Simulation summary

Na2PtP2 (Cmcm) was studied in DFT (LDA) (remark: without LO-TO splitting), where its ω_max(Γ) equals 470 cm-1. Within DFT (LDA), AuSiSr (P-6m2) (remark: without LO-TO splitting) is found to have an ω_max(Γ) of 303 cm-1. BiK2S4Y (P2/m) (+2.25% [100] uniaxial strain, lateral dimensions fixed) was studied in DFT-PBEsol (remark: without LO-TO splitting), where its ω_max(Γ) equals 258 cm-1. Within rev-vdW-DF2, SnTi2 (I4/mmm) (strained +2.4% in shear between [001] and [100]) (remark: without LO-TO splitting) is found to have an ω_max(Γ) of 254 cm-1. GeO8SnZr2 (I-4) was studied in rigid-ion Morse (force field) (remark: without LO-TO splitting), where its ω_max(Γ) equals 877 cm-1. Within B3LYP, Cd2GeN4Sn (I-4) (in the Zn2SnGeN4 lattice) (remark: without LO-TO splitting) is found to have an ω_max(Γ) of 854 cm-1. Within DFT-PBEsol, Rb2LiAlF6 (Fm-3m) (remark: without LO-TO splitting) is found to have an ω_max(Γ) of 538 cm-1. Within DFT-r2SCAN, GaLi3 (Fm-3m) (biaxially strained by -3.6% in the (110) plane, cell otherwise fixed) (remark: without LO-TO splitting) is found to have an ω_max(Γ) of 437 cm-1. 10H-SZn (P63mc) was studied in DFT-PBEsol (remark: without LO-TO splitting), where its ω_max(Γ) equals 339 cm-1. When SZn (F-43m) is measured, the highest zone-centre phonon is 277.5 cm⁻¹ (16 K, Raman scattering). BaGe2RhSn (I4mm) was studied in DFT-PBEsol (remark: without LO-TO splitting), where its ω_max(Γ) equals 220 cm-1. AlLiSe2 (I-42d) was studied in DFT-r2SCAN (remark: without LO-TO splitting), where its ω_max(Γ) equals 383 cm-1. Within PET-OMat-S (machine-learned potential), L12 FePt3 (Pm-3m) (-0.8% biaxial strain in the (001) plane) (remark: not the ground state; without LO-TO splitting) is found to have an ω_max(Γ) of 185 cm-1. SnTe2 (P63/mmc) (in the TiTe2 lattice) was studied in DFT (LDA) (remark: without LO-TO splitting), where its ω_max(Γ) equals 154 cm-1. SrPbZn2O2S2 (P3m1) was studied in r2SCAN+rVV10 (remark: without LO-TO splitting), where its ω_max(Γ) equals 595 cm-1. Within SevenNet-l3i5 (machine-learned potential), F6Na3Zn (R3) (remark: without LO-TO splitting) is found to have an ω_max(Γ) of 382 cm-1. Within DFT-HSE06, Be2Se4TeZn3 (R3m) (-2% (11-20) biaxial strain) (remark: without LO-TO splitting) is found to have an ω_max(Γ) of 565 cm-1. Within DFT-r2SCAN, YPdCdGe2 (I-4m2) (remark: without LO-TO splitting) is found to have an ω_max(Γ) of 281 cm-1. Within DFT-PBEsol, Na3Pd (I4/mmm) (remark: without LO-TO splitting) is found to have an ω_max(Γ) of 174 cm-1. Within PET-MAD-S 1.6 (machine-learned potential), AgIO2Sr2 (R-3m) (in the Sr2AgO2Br lattice) (remark: without LO-TO splitting) is found to have an ω_max(Γ) of 571 cm-1. NbO4Sr2 (I4/mmm) (in the Ba2NbO4 lattice) was studied in DFT-PBEsol (remark: without LO-TO splitting), where its ω_max(Γ) equals 541 cm-1. Cs3Na3P2 (R-3m) was studied in PBEsol+D3 (remark: without LO-TO splitting), where its ω_max(Γ) equals 308 cm-1. Within MACE-MPA-0 (machine-learned potential), AgBO4Pb (I-4) (remark: without LO-TO splitting) is found to have an ω_max(Γ) of 770 cm-1. Within DFT-r2SCAN, CuO (P42/mmc) (remark: without LO-TO splitting) is found to have an ω_max(Γ) of 537 cm-1. Experimentally, CuO (monoclinic (tenorite), C2/c) has a highest zone-centre phonon of 625 cm⁻¹ (powder, 300 K, Raman spectroscopy). Within rVV10, Se2Te2VW (P3m1) (remark: without LO-TO splitting) is found to have an ω_max(Γ) of 301 cm-1.